DFT results

When hexagonal LaNiZn (P-62m, No. 189) is calculated with PBEsol, the V/N is 19 A^3/atom.
We ran LAK on hexagonal MoReSe4 (P-6m2, No. 187) and found that its electronic density of states near the Fermi level (within about 0.2 eV) is 0.524 states/eV per atom.
When TlGaSe2 (I222) (+3% uniaxial strain along [010], other dimensions held) is calculated with PET-OMat-S (machine-learned potential), the strain energy per atom is 2.658 meV/atom and the uniaxial stress (tension positive) is 0.980 GPa.
When trigonal SbI3 ((0001) plane strained biaxially by +1%) is calculated with PBE+D3(BJ), the strain energy per atom is 0.703 meV/atom and the average in-plane stress (tensile positive) is 0.295 GPa.
We ran PBEsol on monoclinic Li2Ba2Cd3Sn3 (Cm, No. 8) ((100) plane strained biaxially by -1.5%) and found that its calculated energy gap is 0.0 eV.
When a nanosheet of WTe2 is calculated with rSCAN, the calculated smallest valence-to-conduction band gap at the same k-point is 1.116 eV.
We ran PBEsol on hexagonal LiBr (P6_3/mmc, No. 194) and found that its ΔE_f is -1.7 eV atom⁻¹. Experiment gives LiBr (NaCl type, Fm-3m) a formation enthalpy of -83.9 kcal/mol (298 K).
When Al2O3 (R-3) is calculated with PBE, the V/N is 9 A^3/atom. Measurements on Al2O3 (R-3c) find a volume of 8.47 Å³/atom (diffraction).
We ran PBE+D3(BJ) on BiSb3SeTe5 (Cm) (+1.2% biaxial strain in the (100) plane) and found that its V/N is 31 A^3/atom.
When a sheet of AuCl (+0.5% biaxial strain in its plane) is calculated with PBE, the EA is 3.6 eV.
We ran PET-OMat-S (machine-learned potential) on α-Zr (P6_3/mmc, No. 194) ((10-10) in-plane biaxial strain of +3%, no out-of-plane cell relaxation) and found that its strain energy per atom is 25.75 meV/atom and its average in-plane stress (tensile positive) is 5.642 GPa.
When PbO-type FeSe is calculated with HSE06 (remark: doubtful), the calculated energy gap is 0.0 eV.